Within GGA-PBEsol, Cd5 S3 Se2 [R3m] is found to have a ΔH<sub>f</sub> of -0.6 eV per atom.

Within GGA-PBE, As1 Ga5 Sb4 [Imm2] is found to have a ΔH<sub>f</sub> of -0.2 eV per atom.

HfTiMoN3 [I4mm] was studied in revTPSS (remark: doubtful: it includes the strain energy of another functional's geometry), where its ΔH<sub>f</sub> equals -1.3 eV per atom.

Within LDA, α-TiO [C2/m] is found to have a ΔH<sub>f</sub> of -3.0 eV per atom. When it is measured, the formation enthalpy is -542.6 kJ/mol, or -2.812 eV/atom (298 K, Kubaschewski thermochemical tables).

Within r²SCAN, Ca2 O6 Sn1 Ti1 [P4/mmm] is found to have a ΔH<sub>f</sub> of -2.9 eV per atom.

Within GGA-PBE, InB3Sb4 [Pm] is found to have a ΔH<sub>f</sub> of 0.5 eV per atom.

Within GGA-PBE, Cd1 Hg1 Se1 Te1 [R3m] is found to have a ΔH<sub>f</sub> of -0.4 eV per atom.

Sb4 Sn3 [P6<sub>3</sub>/m] was studied in PET-OMat-S (machine-learned potential), where its ΔH<sub>f</sub> equals 0.2 eV per atom.

Fe2 Mn1 Ni9 [P4/mmm] was studied in SevenNet-l3i5 (machine-learned potential), where its ΔH<sub>f</sub> equals -0.1 eV per atom.

Within RPBE, Mg1 O6 Ta2 [Cmmm] (remark: doubtful: it includes the strain energy of another functional's geometry) is found to have a ΔH<sub>f</sub> of -2.6 eV per atom.

Cl1 O4 Tb1 Y2 [P4/mmm] was studied in SevenNet-0 (machine-learned potential), where its ΔH<sub>f</sub> equals -3.3 eV per atom.

Within GGA-PBEsol, Au7 Cu1 [C2/m] is found to have a ΔH<sub>f</sub> of 0.0 eV per atom.

I3 Na1 Pb1 [Pm-3m] was studied in MACE-MPA-0+D3(BJ) (machine-learned potential), where its ΔH<sub>f</sub> equals -0.9 eV per atom.

Ga1 In1 O2 [P4mm] was studied in LDA, where its ΔH<sub>f</sub> equals -1.4 eV per atom.

Hf1 Si8 Ti4 Zr3 [Pmm2] was studied in GGA-PBE, where its ΔH<sub>f</sub> equals -0.5 eV per atom.

Al1 O6 Sc1 Y2 [P4/mmm] was studied in GGA-PBEsol, where its ΔH<sub>f</sub> equals -3.2 eV per atom.

Within revTPSS, C3 Hf1 Ta1 W1 [C2/c] (remark: doubtful: it includes the strain energy of another functional's geometry) is found to have a ΔH<sub>f</sub> of -0.6 eV per atom.

Li1 Na3 O12 V4 [C2] was studied in PBE+U, where its ΔH<sub>f</sub> equals -2.4 eV per atom.

Within MACE-MPA-0 (machine-learned potential), MgZnZr2O6 [Cm] is found to have a ΔH<sub>f</sub> of -2.9 eV per atom.

In4 S1 Se3 [P3m1] was studied in MACE-MPA-0+D3(BJ) (machine-learned potential), where its ΔH<sub>f</sub> equals -0.5 eV per atom.

Within LDA, Nb1 W3 [Pm-3m] is found to have a ΔH<sub>f</sub> of 0.5 eV per atom.

Within revTPSS, Hg3 S3 Se2 Zn2 [R3m] (remark: doubtful: it includes the strain energy of another functional's geometry) is found to have a ΔH<sub>f</sub> of -0.3 eV per atom.

Within r²SCAN, Cu1 Rh1 [P-6m2] is found to have a ΔH<sub>f</sub> of 0.1 eV per atom.

Within LDA, Sc5InN6 [C2/m] is found to have a ΔH<sub>f</sub> of -2.0 eV per atom.

Mn1 S2 [R-3m] was studied in LDA (remark: doubtful: it includes the strain energy of another functional's geometry), where its ΔH<sub>f</sub> equals -0.6 eV per atom. When Mn1 S2 (Pa-3) is measured, the formation enthalpy is -53.5 kcal/mol (298 K).

Hf3 S8 Zr1 [I-42m] was studied in GGA-PBEsol, where its ΔH<sub>f</sub> equals -1.4 eV per atom.

SnSi4C5 [R3m] was studied in LAK, where its ΔH<sub>f</sub> equals 0.1 eV per atom.

S2 Sb6 Se3 Te4 [Cm] was studied in LDA (remark: doubtful: it includes the strain energy of another functional's geometry), where its ΔH<sub>f</sub> equals -0.2 eV per atom.

Ge5 N8 Si1 [Pm] was studied in PET-OMat-S (machine-learned potential), where its ΔH<sub>f</sub> equals -0.3 eV per atom.

Sc3InO6 [R3] was studied in r²SCAN (remark: doubtful: it includes the strain energy of another functional's geometry), where its ΔH<sub>f</sub> equals -3.3 eV per atom.

Ag1 H2 Li1 [R-3m] was studied in PET-MAD-S 1.6 (machine-learned potential), where its ΔH<sub>f</sub> equals 0.0 eV per atom.

Within GGA-PBEsol, Ge2 Ni7 Pt1 Si6 [Pm] is found to have a ΔH<sub>f</sub> of -0.6 eV per atom.